Q: What does DFT (r2SCAN) give for BePd₂Li (Fm3̄m)?
A: The mean atomic volume is 11.7 Å^3/atom.

Q: What does r²SCAN+rVV10 give for Cu₂CaSr₂ (R3̄m)?
A: The mean atomic volume is 33.6 Å^3/atom.

Task: estimate the r²SCAN+rVV10 result for CuBaP (I4₁md).
Answer: mean atomic volume 22.8 Å^3/atom

Task: estimate the r²SCAN+rVV10 result for Nb₃Ba₄KS₁₂ (P1̄).
Answer: mean atomic volume 28.6 Å^3/atom

Q: What does DFT (r2SCAN) give for BiAg₂HoTe₄ (Pm)?
A: The mean atomic volume is 32.2 Å^3/atom.

Q: What does DFT (r2SCAN) give for Sn₃Cu₂Mg₃ (Amm2)?
A: The mean atomic volume is 20.7 Å^3/atom.

Task: estimate the DFT-PBEsol result for ScCoAl5 (P4/mmm).
Answer: mean atomic volume 15.8 Å^3/atom

Task: estimate the DFT (r2SCAN) result for ZnCu₂NaS₃ (R3m).
Answer: mean atomic volume 17.9 Å^3/atom

Task: estimate the DFT (r2SCAN) result for RbSbO₂ (C2/c).
Answer: mean atomic volume 21.1 Å^3/atom

Q: What does hybrid DFT (HSE06) give for Ir₅Ta₄Sb₅ (I4̄) (spin-restricted)?
A: The mean atomic volume is 20.8 Å^3/atom.

Q: What does DFT (LDA) give for Bi₂NiHf (P3m1)?
A: The mean atomic volume is 24.0 Å^3/atom.

Q: What does DFT (r2SCAN) give for Y₂Ge₂NH (R3m)?
A: The mean atomic volume is 17.8 Å^3/atom.

Task: estimate the DFT (r2SCAN) result for BeRa₂F₆ (Fm3̄m).
Answer: mean atomic volume 14.8 Å^3/atom

Task: estimate the DFT (r2SCAN) result for SnHgNa₂S₄ (I4̄2m).
Answer: mean atomic volume 26.9 Å^3/atom

Q: What does DFT (r2SCAN) give for Mg₃Sb (Pm3̄m)?
A: The mean atomic volume is 22.4 Å^3/atom.

Task: estimate the DFT (r2SCAN) result for K₄OCl₂ (C2/m).
Answer: mean atomic volume 26.6 Å^3/atom

Q: What does DFT-PBEsol give for Sr₂CO₆Se (Pm)?
A: The mean atomic volume is 14.0 Å^3/atom.

Q: What does r²SCAN+rVV10 give for SnKI₃ (R3c)?
A: The mean atomic volume is 44.0 Å^3/atom.

Task: estimate the r²SCAN+rVV10 result for KBi (Cmcm).
Answer: mean atomic volume 40.6 Å^3/atom

In the lab, Pd3Ti (Pm-3m) shows a volume of 13.94 Å³/atom (diffraction).
Q: What does DFT (r2SCAN) give for Ni3Ti-type Pd₃Ti?
A: The mean atomic volume is 14.8 Å^3/atom.

Experimentally, BNH2 (P43212) has a volume of 10.14 Å³/atom (diffraction).
Q: What does r²SCAN+rVV10 give for BNH₂ (Pmn2₁)?
A: The mean atomic volume is 6.2 Å^3/atom.

When SnSb (Fm-3m) is measured, the volume is 28.79 Å³/atom (diffraction).
Q: What does r²SCAN+rVV10 give for SnSb (R3m)?
A: The mean atomic volume is 28.7 Å^3/atom.

Experimentally, BiOBr (P4/nmm) has a volume of 20.64 Å³/atom (diffraction).
Task: estimate the hybrid DFT (HSE06) result for tetragonal BiOBr.
Answer: mean atomic volume 23.3 Å^3/atom

Q: What does optB86b-vdW give for Sr₂K₂Sb₄I₃ (I4/mmm)?
A: The mean atomic volume is 35.1 Å^3/atom.

Task: estimate the DFT (r2SCAN) result for ZrLu₂H₂O₄ (I4/mmm).
Answer: mean atomic volume 11.7 Å^3/atom

Measurements on NaH (Fm-3m) find a volume of 14.53 Å³/atom (diffraction).
Q: What does DFT (r2SCAN) give for B1 NaH?
A: The mean atomic volume is 13.8 Å^3/atom.

Task: estimate the DFT (r2SCAN) result for Mn₂Sr₂SbAsF₂ (P4mm).
Answer: mean atomic volume 20.7 Å^3/atom

Task: estimate the r²SCAN+rVV10 result for BeLuCsTe₃ (Cmcm).
Answer: mean atomic volume 33.6 Å^3/atom

Q: What does r²SCAN+rVV10 give for PtSrSb (I4₁md)?
A: The mean atomic volume is 26.4 Å^3/atom.

Q: What does DFT (r2SCAN) give for AgPt₂Li₃ (P3̄m1)?
A: The mean atomic volume is 14.3 Å^3/atom.

Q: What does r²SCAN+rVV10 give for RbBr₂F (P4/mmm)?
A: The mean atomic volume is 28.8 Å^3/atom.

Experiment gives Zn4RbAs3 (P4/mmm) a volume of 22.52 Å³/atom (200 K, diffraction).
Q: What does DFT (r2SCAN) give for Zn₄RbAs₃ (P4/mmm)?
A: The mean atomic volume is 22.4 Å^3/atom.